First-principles data

Hf₃Co (space group P4/mmm, no. 123); RPA@PBEsol (remark: doubtful: it includes the strain energy of another functional's geometry); ΔE_f -0.11 eV per atom
Ta₅Ru (space group Cmmm, no. 65); DFT-LDA; mean density of states in a window of roughly ±0.2 eV centred on E_F 0.797 states/eV per atom
sodium yttrium sulfide (NaYS₂) (space group R3m, no. 160); DFT (PBEsol) (remark: without LO-TO splitting); highest phonon wavenumber at q = 0 (without LO–TO splitting) 280 cm⁻¹; vs experiment: NaYS2 (R-3m): highest zone-centre phonon 279 cm⁻¹ (powder, Raman)
In₂GaP₂As (space group I4̄m2, no. 119), +3% equibiaxial strain in (001); DFT-LDA (remark: doubtful: the gap is so narrow that the bands may be crossed or inverted); calculated lowest direct band-gap energy E_dir 0.062 eV
YPt₄CuGa₂ (space group P4/mmm, no. 123), fixed YRh₄CuGa₂ cell; r2SCAN meta-GGA; calculated bandgap 0.00 eV
HfTi₂In (space group Pmmm, no. 47); HSE06 hybrid DFT; mean density of states in a window of roughly ±0.2 eV centred on E_F 0.816 states/eV per atom; ⟨v_F⟩ 2.876 10⁵ m/s; Voigt–Reuss–Hill shear modulus 53.26 GPa; E_Hill 137.1 GPa; Poisson's ratio (Hill) 0.287; polycrystalline longitudinal elastic wave velocity v_l 4.636 km/s
Cd₂OS (space group P3m1, no. 156), pressurized to 2 GPa; PBEsol+D3(BJ); volume per atom 19.0 Å3/atom
YCd₅ (space group F4̄3m, no. 216); HSE06 hybrid DFT; ΔE_f -0.12 eV per atom
dhcp palladium (space group P6₃/mmc, no. 194), uniaxial strain ε = -1.6% along [112̄0]; MEAM (force field) (remark: without LO-TO splitting); highest phonon wavenumber at q = 0 (without LO–TO splitting) 193 cm⁻¹
Mg₂Pb₄S₅Se (space group Pmm2, no. 25); HSE06 hybrid DFT; calculated lowest direct band-gap energy E_dir 1.505 eV
WPt₂Cu (space group P4/mmm, no. 123), +0.75% equibiaxial strain in (100); r2SCAN+SOC; volume per atom 14.5 Å3/atom
Al₂InGa₂As₅ (space group Cm, no. 8), -2.4% equibiaxial strain in (010); HSE06 hybrid DFT; volume per atom 23.2 Å3/atom